HSE run on PtNi3Se6 in R3 finished: average volume per atom = 17.9 Å3/atom
TM run on moganite (silica), (100) in-plane biaxial strain of +1.5% finished: average volume per atom = 12.4 Å3/atom; vs experiment: unstrained SiO2 (C2/c): volume = 12.67 Å³/atom (298 K, diffraction)
MS-PBEl run on Be2CdZnSe4 in R3m finished: average volume per atom = 21.6 Å3/atom
GGA-PBEsol run on monoclinic CrAgSe4 in P2/m finished: average volume per atom = 21.1 Å3/atom
mBEEF run on cubic LuCo4Ga in F-43m finished: average volume per atom = 13.3 Å3/atom
Stillinger-Weber (force field) run on orthorhombic Cd2ZnS2Se in Imm2 finished: average volume per atom = 24.1 Å3/atom
DFT-LDA run on hexagonal magnesium germanium nitride in P63/mmc finished: average volume per atom = 13.5 Å3/atom
BEEF-vdW run on monoclinic Pt5Ge in C2/m finished: average volume per atom = 16.0 Å3/atom
PET-OMAD-S (machine-learned potential) run on orthorhombic Ti3CoIr2Al6 in Cmmm, P = 20 GPa finished: average volume per atom = 12.9 Å3/atom
WC run on trigonal Sr3SeTe2 in P-3m1 finished: average volume per atom = 34.1 Å3/atom
BLYP run on trigonal CaMg2Sb2 in P-3m1 finished: average volume per atom = 30.1 Å3/atom; vs experiment: volume = 28.51 Å³/atom (diffraction)
PET-OMat-S (machine-learned potential) run on orthorhombic CaMg2CdO4 in Cmmm, (001) in-plane biaxial strain of -3% finished: average volume per atom = 11.6 Å3/atom
DFT-LDA run on LiH in Fm-3m finished: average volume per atom = 7.5 Å3/atom; vs experiment: volume = 8.16 Å³/atom (diffraction)
HISS run on rhombohedral Ti2SnN in R-3m finished: average volume per atom = 14.4 Å3/atom
HSE06+D3(BJ) run on orthorhombic gallium oxychloride in Pmmn finished: average volume per atom = 15.7 Å3/atom
rev-vdW-DF2 run on RhCoP in F-43m finished: average volume per atom = 12.7 Å3/atom
SCAN+rVV10 run on Au2ZnCl4 in I-42m finished: average volume per atom = 24.8 Å3/atom
MEAM (force field) run on Si5C in P-6m2, -1% uniaxial strain along [1-100] finished: average volume per atom = 16.5 Å3/atom
r²SCAN run on NaZnIrH6 in F-43m finished: average volume per atom = 8.4 Å3/atom
PET-OMat-S (machine-learned potential) run on orthorhombic ReTiB2 in Amm2 finished: average volume per atom = 10.1 Å3/atom
GGA-PBEsol run on tetragonal lead dioxide in I41/amd, (100) in-plane biaxial strain of -1.5% finished: average volume per atom = 15.8 Å3/atom; vs experiment: unstrained PbO2 (P42/mnm): volume = 13.88 Å³/atom (diffraction)
PBEsol+D3(BJ) run on monoclinic ordered Na0.5Rb0.5BiSe2 in C2 finished: average volume per atom = 28.4 Å3/atom
HSE run on rhombohedral CsYSe2 in R3m finished: average volume per atom = 32.6 Å3/atom
r²SCAN run on tetragonal ordered In0.2Ga0.8P in I-4m2 finished: average volume per atom = 21.3 Å3/atom